Simulation summary

Bi2Mg2Ba (#164) | PBE | electron effective mass m* 0.04 m_e
In2Sc2YN5 (#107) | PBEsol | E_f -1.10 eV atom⁻¹
MoSnSSe3 (#156) | PBE+D3(BJ) | calculated bandgap 0.00 eV
Ga5AlP4As2 (P3m1), +1.6% uniaxial strain along [11-20], other dimensions held | PBEsol | direction-averaged hole mass mh (harmonic mean) 0.176 m_e | E(ε) − E(0) 2.271 meV per atom | σ (uniaxial, tension positive) 2.101 GPa
MoSb2 (#58), using the CrSb2 cell parameters | WC | density of electronic states g(E) within roughly 0.4 eV on either side of the Fermi level 0.821 states/eV per atom
CuK2As (#63), (001) in-plane biaxial strain of -2.25%, no out-of-plane cell relaxation | PBE | calculated direct band gap 1.242 eV
GaSc3Y4N8 (#10) | HSEsol | calculated bandgap 1.17 eV
SiS2 (P3221) | MACE-MPA-0 (machine-learned potential) | cell volume per atom 22.6 Å³/atom; vs measured: SiS2 (I-42d): volume 21.34 Å³/atom (diffraction)
rock-salt zirconium(IV) carbide | PW91 | cell volume per atom 13.0 Å³/atom; vs measured: volume 12.98 Å³/atom (298 K, diffraction)
Al2Ni (#139), biaxial ε∥ = +0.5%, (001) plane | r2SCAN | density of electronic states g(E) within roughly 0.2 eV on either side of the Fermi level 0.255 states/eV per atom | average electron speed at the Fermi level 8.038 10⁵ m/s
ZnCd3Se3Te (#156) | PET-OMAD-S (machine-learned potential) | Voigt–Reuss–Hill shear modulus 15.82 GPa | E_VRH 42.97 GPa | elastic modulus C11 71.59 GPa | elastic modulus C12 42.14 GPa | elastic modulus C13 34.82 GPa | elastic modulus C33 87.84 GPa
CdCaB4H16 (#35) | HSE06 | calculated bandgap 6.20 eV
Sn6WTi (#12) | r2SCAN | total magnetic moment per atom 0.09 μB per atom
MoTaP2Cl2 (#187), at p = 4 GPa | LDA (VWN) | density of electronic states g(E) within roughly 0.2 eV on either side of the Fermi level 0.618 states/eV per atom
Ge2SiC (#115) | GFN1-xTB (tight binding) | cell volume per atom 18.0 Å³/atom
PbZnNa2O4 (#119), at p = 3 GPa | HSE03 | calculated direct band gap 2.697 eV